DFT results

compound & symmetry & case & functional & calculated band gap [eV] & experimental value \\
\hline
ZnGeP2 & P-4m2, No. 115 & under biaxial strain of +3% in the (001) plane & rMGGAC & 0.79 & unstrained ZnGeP2 (I-42d): band gap 2.0 eV (single crystal, absorption edge and electroreflectance) \\
La2Br4ICl & Amm2, No. 38 & [010], [100] shear strain component = +2.4% & rVV10 & 2.41 & - \\